Simulation summary

| Crystal | Space group | System | expt. | Theory | Volume [Å³/atom] |
|---|---|---|---|---|---|
| zinc-blende AlAs | F-43m | -1% biaxial strain in the (111) plane | unstrained AlAs (F-43m): volume = 22.67 Å³/atom (diffraction) | PET-MAD-S 1.6 (machine-learned potential) | 22.6 |